Simulation summary

Compound & Space group & System & Theory & Remark & Highest phonon wavenumber at q = 0 (without LO–TO splitting) [cm^-1] & lab value \\
\hline
zinc-blende SiGe & No. 216 & (001) plane strained biaxially by -1.5% & DFT (PBEsol) & without LO-TO splitting & 415 & Si0.5Ge0.5 (diamond-type random alloy, Fd-3m): highest zone-centre phonon 490 cm⁻¹ (film, 300 K, Raman scattering) \\
Ta$_7$CrN$_8$ & No. 164 & - & SevenNet-l3i5 (machine-learned potential) & without LO-TO splitting & 618 & - \\